- MgV2H6 in R-3m: r2SCAN formation energy per atom -0.24 eV atom⁻¹
- LiMnPd2O6 in C2/m: r2SCAN+U formation energy per atom -1.14 eV atom⁻¹
- lithium nickelate in C2/m: r2SCAN+U formation energy per atom -1.50 eV atom⁻¹ [experimental value: LiNiO2 (R-3m): formation enthalpy = -593.2 kJ/mol (powder, 298 K, high-temperature oxide melt drop solution calorimetry)]
- YbZnIn in P63/mmc: r2SCAN formation energy per atom -0.48 eV atom⁻¹
- NdTaN2 in P63/mmc: PBE formation energy per atom -1.16 eV atom⁻¹
- NaPF6 in P21/c: r2SCAN formation energy per atom -2.96 eV atom⁻¹
- BaV2N4 in I-4: r2SCAN formation energy per atom -1.14 eV atom⁻¹
- LaPdAl in Pnma: r2SCAN formation energy per atom -0.84 eV atom⁻¹